Simulation summary

AgCa2InTe4 in I-42m | DFT-HSE06 | theoretical band gap 2.1 eV
wurtzite AsIn in P63mc, +2% uniaxial strain parallel to [11-20] | HISS | theoretical smallest direct gap 0.760 eV | energy relative to the unstrained cell 3.051 meV/atom | uniaxial stress, positive in tension 1.753 GPa [expt.: AsIn (wurtzite, P63mc): band gap 0.48 eV (nanostructure, 10 K, polarized photocurrent spectroscopy)]
Cl6Rb2Se in Fm-3m | DFT (LDA) | formation energy -1.4 eV per atom
Al2STe2 in I41md | DFT-PBEsol (remark: doubtful: the cell is unstable against strain in DFT) | elastic constant C11 66.06 GPa | elastic constant C12 13.92 GPa | elastic constant C13 6.10 GPa | elastic constant C33 33.65 GPa | elastic constant C44 12.39 GPa
Al3Ru2Zn in Cmmm | LAK | density of states within about 0.2 eV of the Fermi level 0.329 states/eV per atom
CN3Nb2V2 in P3m1 | DFT-r2SCAN | density of states within about 0.2 eV of the Fermi level 0.506 states/eV per atom
NS in P21/c, at 1.5 gigapascals | PET-OMat-S+D3(BJ) (machine-learned potential) | volume 15 Å³ per atom
pilsenite (Bi4Te3) | vdW-DF3-opt2 | volume 35 Å³ per atom [expt.: volume 34.22 Å³/atom (diffraction)]